DFT results

MgGa2Te4 (space group R-3m); HSE06+D3; mean atomic volume 29.1 A^3/atom
Cu4Ag4Al3 (space group I4/mmm); a learned potential, on a structure that the potential relaxed and DFT didn't; equilibrium volume V_0 from ML force field relaxation only (no DFT relaxation) 14.27 A^3/atom; formation energy from a machine-learning potential on its own relaxed structure without DFT relaxation -0.085 eV/atom; energy relative to competing phases from a machine-learning potential, on a geometry optimized with the potential but not with DFT 52 meV/atom
Lu2Se3 (space group R-3c), (0001) face; the study of adsorption in HSE06 (starting from r²SCAN's structures); HSE06-calculated sulfur adsorption energy ΔE_S 1.36 eV
W2Re3O2N8H5 (space group Cm); r²SCAN+rVV10; calculated density 9.78 g/cm³; E_hull (compound itself excluded from the hull) -24 meV/atom; energy of cohesion 5.48 eV/atom
ZrAuIn (space group F-43m), neutral In vacancy, In-rich; r²SCAN; formation enthalpy 3.87 eV
CsSr5N10 (space group P4/nmm); r²SCAN+rVV10; total magnetic moment per atom 0.01 Bohr magnetons per atom
Ba8Sb2Se5 (space group I4/mmm); HSE06+D3; total magnetic moment per atom 0.00 Bohr magnetons per atom
GdScS3 (space group Pnma); HSE06; calculated min. direct gap 2.90 eV [expt.: band gap 2.1 eV (optical band gap)]